ordered Mg0.25Hg0.75S (space group C2/m) | hybrid DFT (HSE06) | computed band gap: 1.29 eV
HfS (space group F-43m) | DFT (LDA) | computed band gap: 0.00 eV
cubic perovskite BaMoO3, under uniaxial strain of +1% in the [001] direction | DFT (PBEsol) | computed band gap: 0.00 eV
ordered Ga0.25Al0.75P (space group P3m1) | hybrid DFT (HSE06) | computed band gap: 2.47 eV
ordered ZnGe0.5Si0.5N2 (space group I-42m) | AM05 | computed band gap: 1.85 eV
ScHfN (space group P-6m2) | TPSS | computed band gap: 0.00 eV
In2AlGa3As6 (space group P1) | optB88-vdW | computed band gap: 0.22 eV
BaMg2O3 (space group Immm), -0.75% biaxial strain parallel to (010) | HSEsol | computed band gap: 4.61 eV
Sn2PtS3Se3 (space group P3m1) | HISS | computed band gap: 1.11 eV
calcium telluride (space group P6_3/mmc), under uniaxial strain of +1.5% in the [1-100] direction | DD-r2SCANH | computed band gap: 2.83 eV; vs experimental value: unstrained CaTe (Fm-3m): optical gap 4.1 eV
magnesium hexafluorotitanate (space group Fm-3m), in the MgZrF6 lattice | DFT (PBEsol) | computed band gap: 4.52 eV
WFe3Si2 (space group P4/mmm), -0.75% uniaxial strain along [100] | hybrid DFT (HSE06) | computed band gap: 0.00 eV
CaFe2S4 (space group I4/m) | PBEsol+SOC | computed band gap: 0.43 eV
TiSeTe (space group F-43m) | DFT (r2SCAN) | computed band gap: 0.00 eV
Ir2Ni (space group P-3m1), +1% uniaxial strain along [11-20] | r2SCAN+rVV10 | computed band gap: 0.00 eV
Mg2ZnO3 (space group Cc) | B1WC | computed band gap: 3.87 eV
CV2 (space group P-3m1), under uniaxial strain of +2.4% in the [11-20] direction | DFT (PBEsol) | computed band gap: 0.00 eV; vs experimental value: unstrained VC0.5 (alloy, orthorhombic, Pbcn): band gap 0 eV (a metal, no gap)
CaGaGeH (space group P3m1), in the CaAlGeH lattice | LDA (VWN) | computed band gap: 0.24 eV
Zn2GeSiAs4 (space group I-4) | DFT (PBEsol) | computed band gap: 0.62 eV
TaNb3C3 (space group R3m) | hybrid DFT (HSE06) | computed band gap: 0.00 eV
Ca2PdZn3 (space group R-3m) | r2SCAN-L | computed band gap: 0.00 eV
ordered InP0.6As0.4 (space group Imm2) | DFT (PBEsol) | computed band gap: 0.15 eV; vs experimental value: InP0.6As0.4 (alloy, F-43m): band gap 0.93 eV (film, 4 K, photoluminescence)
ordered Ba0.25Sr0.75Te (space group P4/mmm) | DFT (LDA) | computed band gap: 1.57 eV
VNi5 (space group F-43m) | rMS-RPBEl | computed band gap: 0.00 eV
2H-TaS2 (space group P63/mmc), -1.5% biaxial strain in the (0001) plane | HSEsol | computed band gap: 0.00 eV
Au2In2SnSb (space group R3m) | DFT (PBEsol) | computed band gap: 0.00 eV
NiCu2 (space group P-3m1), under uniaxial strain of +0.75% in the [11-20] direction | hybrid DFT (HSE06) | computed band gap: 0.00 eV
ordered Sr0.5Ca0.5O (space group R-3m), -4.5% biaxial strain parallel to (11-20) | hybrid DFT (HSE06) | computed band gap: 4.73 eV
Rb3SeO4H (space group P-43m) | hybrid DFT (HSE06) | computed band gap: 3.57 eV
CdZnO2 (space group P63/mmc) | hybrid DFT (HSE06) | computed band gap: 1.85 eV
sodium indate (space group R3m) | r2SCAN0 | computed band gap: 4.54 eV; vs experimental value: NaInO2 (R-3m): band gap 3.85 eV (powder, diffuse reflectance)
MgGaAlSeSTe2 (space group P1), +0.5% biaxial strain in the (010) plane | GW (G₀W₀@r2SCAN) | computed band gap: 3.17 eV